{"formula": "sodium tin phosphide NaSnP", "sg": "P6_3mc", "xc": "DFT-HSE06", "calculated electronic band gap [eV]": 1.08, "experimental value": "band gap = 0.95 eV (powder, diffuse reflectance)"}
{"formula": "CdSeO4", "sg": "Cmcm", "xc": "DFT-HSE06", "calculated electronic band gap [eV]": 3.90}
{"formula": "rubidium bismuth fluoride RbBiF6", "sg": "R-3", "xc": "DD-r²SCANH with spin-orbit coupling", "calculated electronic band gap [eV]": 8.37}
{"formula": "LaTeF", "sg": "P6_3/mmc", "xc": "DFT-HSE06", "calculated electronic band gap [eV]": 1.63}